formula & symmetry & functional & result & observed \\
\hline
sodium niobate & R3c, no. 161 & hybrid DFT (HSE06) & theoretical least direct gap 4.30 eV; theoretical band gap with spin-orbit coupling 4.27 eV & NaNbO3 (Pbcm): smallest direct gap = 4.45 eV (295 K, spectroscopic ellipsometry), band gap = 3.4 eV (photoconductivity) \\
MgCoO$_3$ & P$\bar{1}$, no. 2 & r2SCAN+U & theoretical least direct gap 1.59 eV & - \\
Ga$_2$SiTe & I$\bar{4}$2d, no. 122 & HSE06+D3 & theoretical least direct gap 1.52 eV; theoretical band gap with spin-orbit coupling 1.22 eV; density 4.92 g/cm³; energy above competing phases 37 meV/atom & - \\
wadsleyite (magnesium orthosilicate) & - & hybrid DFT (HSE06) & theoretical least direct gap 6.64 eV & Mg2SiO4 (forsterite, olivine, Pnma): band gap = 8.8 eV (approximate) \\
AlTa2O6 & P42/mnm & hybrid DFT (HSE06) & theoretical least direct gap 1.54 eV & - \\
NaSn$_2$O$_3$(OH)$_3$ & Cm, no. 8 & hybrid DFT (HSE06) & theoretical least direct gap 4.54 eV & - \\
WSi2N4 & P63/mmc & hybrid DFT (HSE06) & theoretical least direct gap 3.35 eV; theoretical band gap with spin-orbit coupling 2.93 eV & - \\
Zr2N2Te & I4/mmm & hybrid DFT (HSE06) & theoretical least direct gap 1.85 eV; theoretical band gap with spin-orbit coupling 0.33 eV & - \\
germanium disulfide & I$\bar{4}$2d, no. 122 & hybrid DFT (HSE06) & theoretical least direct gap 4.09 eV; theoretical band gap with spin-orbit coupling 4.08 eV; density 0.89 g/cm³; energy above competing phases 18 meV/atom & GeS2 (amorphous): optical gap = 3.07 eV; GeS2 (orthorhombic, Fdd2): density = 2.94 g/cm³ (single crystal) \\
dolomite-type CaSn(BO$_3$)$_2$ & - & hybrid DFT (HSE06) & theoretical least direct gap 6.24 eV; theoretical band gap with spin-orbit coupling 5.88 eV & - \\
barium tetragermanate & C2, no. 5 & hybrid DFT (HSE06) & theoretical least direct gap 4.87 eV; theoretical band gap with spin-orbit coupling 4.87 eV & - \\
Ge2SiS6 & Ibam & hybrid DFT (HSE06) & theoretical least direct gap 2.97 eV; theoretical band gap with spin-orbit coupling 2.72 eV; density 2.77 g/cm³; energy above competing phases 75 meV/atom & - \\
Ba2PCl & R-3m & hybrid DFT (HSE06) & theoretical least direct gap 1.83 eV; theoretical band gap with spin-orbit coupling 1.81 eV & - \\
TlGdSe2 & Fd-3m & hybrid DFT (HSE06) & theoretical least direct gap 2.06 eV; theoretical band gap with spin-orbit coupling 1.73 eV & - \\
CoSbAs & P2$_1$/c, no. 14 & hybrid DFT (HSE06) & theoretical least direct gap 0.67 eV & - \\
ZnS & P6422 & hybrid DFT (HSE06) & theoretical least direct gap 2.89 eV & ZnS (sphalerite, F-43m): band gap = 3.6 eV \\